First-principles data

δ-titanium nitride, uniaxial [110] strain of -0.5%; r²SCAN; density of states within about 0.2 eV of the Fermi level: 0.412 states/eV per atom; mean Fermi velocity: 7.209 10⁵ m/s; energy relative to the unstrained cell: 0.376 meV/atom; uniaxial stress, positive in tension: -2.361 GPa
C1 Si3 (Pmma, no. 51); WC; volume: 15.3 Å³ per atom
CdZnS2 (P3m1); PET-OMAD-S (machine-learned potential); volume: 21.9 Å³ per atom
Nb1 Si2 Ti1 (Cmmm, no. 65), (001) biaxial strain, ε = -2.4%; PBEsol; volume: 14.5 Å³ per atom
Si4 Ta1 Ti3 (Pmmm, no. 47), uniaxial [100] strain of +1.6%; PET-OMAD-S (machine-learned potential); volume: 14.6 Å³ per atom
zirconium disulfide, 2D sheet; PBEsol; electron affinity: 5.34 eV
Si3C5 (P-43m); PBEsol; formation energy: 0.16 eV per atom
Nb1 O6 Sc1 Sr2 (P4/mmm, no. 123); r²SCAN (remark: doubtful); mean electron effective mass: 0.46 electron masses
Pt1 S4 Sn1, 2D sheet, +2% in-plane biaxial strain; HSE06; electron affinity: 4.67 eV
tetragonal CsO2 (I4/mmm), -3.6% biaxial strain in the (001) plane, other dimensions held; PBEsol (remark: without LO-TO splitting); highest zone-center phonon frequency: 1189 cm⁻¹ [expt.: unstrained CsO2 (I4/mmm): highest zone-centre phonon = 1137 cm⁻¹ (300 K, Raman)]
Cu1 Mo9 Ni1 Pt1 (P4mm, no. 99); PW91; density of states within about 0.4 eV of the Fermi level: 0.762 states/eV per atom
Al3 Eu2 In1 (R-3m, no. 166); WC; net magnetic moment: 2.40 μB per atom
cubic perovskite LaCuO₃, starting from the Pm-3m structure; r²SCAN; density of states within about 0.2 eV of the Fermi level: 0.220 states/eV per atom; energy relative to the R-3c structure: 16.77 meV/atom
Co1 Ni6 Pt1 Si4 (Pm, no. 6); PBE; volume: 11.5 Å³ per atom
O3 Sc1 Ti1 (R-3c, no. 167); PBEsol (remark: without LO-TO splitting); highest zone-center phonon frequency: 604 cm⁻¹
Dy1 Hf2 Zr1 (Pmm2, no. 25); PET-OMat-S (machine-learned potential); shear modulus (Hill average): 52.68 GPa; Young's modulus (Hill average): 129.3 GPa; Poisson's ratio (Hill average): 0.228; longitudinal speed of sound in a polycrystal: 3.790 km/s; transverse speed of sound in a polycrystal: 2.251 km/s; elastic Debye temperature: 255.9 K
Bi2 Sb4 Te9, 2D sheet; PBE; electron affinity: 4.42 eV
NbMoSe2Te2, sheet, -1.5% biaxial strain in its plane; PBEsol; mean distance to the nearest neighbour: 2.616 Å; height between the outermost atoms: 3.986 Å; shortest distance from Se to its first shell of neighbours: 2.522 Å; longest distance from Se to its first shell of neighbours: 2.639 Å
Nb1 Ni3 (Pm-3m, no. 221), at a pressure of 7.5 GPa; PET-OMat-S (machine-learned potential); longitudinal speed of sound in a polycrystal: 5.784 km/s; transverse speed of sound in a polycrystal: 2.541 km/s; elastic Debye temperature: 371.9 K
Be1 Se1 Te1 Zn1 (P3m1, no. 156), (0001) biaxial strain, ε = +1.5%; PBEsol; lattice constant a: 4.016 Å; lattice constant c: 6.533 Å; density: 5.113 g/cm³; mean distance to the nearest neighbour: 2.413 Å; shortest distance from Te to its first shell of neighbours: 2.432 Å; longest distance from Te to its first shell of neighbours: 2.552 Å
B1 Ga1 N1 P1 (P3m1, no. 156), at a pressure of 1 GPa; rev-vdW-DF2; lattice constant a: 2.589 Å; lattice constant c: 8.970 Å; density: 4.004 g/cm³; mean distance to the nearest neighbour: 2.042 Å; shortest distance from P to its first shell of neighbours: 2.589 Å; longest distance from P to its first shell of neighbours: 2.760 Å
S7 Se1 Sn2 W2 (Pm, no. 6); r²SCAN+D3(BJ); density: 5.932 g/cm³; mean distance to the nearest neighbour: 2.453 Å; lattice constant a: 6.319 Å; lattice constant b: 3.353 Å; lattice constant c: 12.00 Å; β of the conventional cell: 90.20 °
Pb4 S1 Se1 Te2 (Pm, no. 6); rVV10 (remark: without LO-TO splitting); highest zone-center phonon frequency: 180 cm⁻¹
rock-salt lead telluride (Fm-3m, no. 225); PET-MAD-S 1.6 (machine-learned potential); volume: 35.1 Å³ per atom [expt.: volume = 33.73 Å³/atom (diffraction)]
Au (Fm-3m), at 4 GPa; PBEsol; volume: 16.6 Å³ per atom [expt.: Au (Fm-3m) at ambient pressure: volume = 16.88 Å³/atom (293 K, diffraction)]
tin dioxide (Fd-3m, no. 227); PBE; volume: 30.5 Å³ per atom [expt.: SnO2 (P42/mnm): volume = 11.92 Å³/atom (diffraction)]
tantalum arsenide (I4₁md, no. 109); BLYP; elastic constant C44: 69.10 GPa
Co1 Ni3 Si4 (Pm, no. 6); SevenNet-l3i5 (machine-learned potential); volume: 12.1 Å³ per atom
C1 N2 V3 (C2/m, no. 12); r²SCAN; mean distance from the V site to its 6 nearest neighbours: 2.059 Å
MgHgS2 (P-4m2); PBEsol; hole mass (harmonic mean over directions): 0.339 m_e; shear modulus (Hill average): 16.69 GPa; Young's modulus (Hill average): 45.74 GPa; elastic constant C11: 90.07 GPa; elastic constant C12: 38.80 GPa
HZO (P-4m2, no. 115), (001) biaxial strain, ε = -0.75%; PBE; energy relative to the unstrained cell: 2.427 meV/atom; mean in-plane stress, positive in tension: -4.209 GPa
La4Ni3O8 (I4/mmm), +1% biaxial strain in the (100) plane; PBE (remark: doubtful); density of states within about 0.4 eV of the Fermi level: 0.241 states/eV per atom; spin polarisation near the Fermi level: -36.88 %; largest spin moment on one atom: 0.618 μB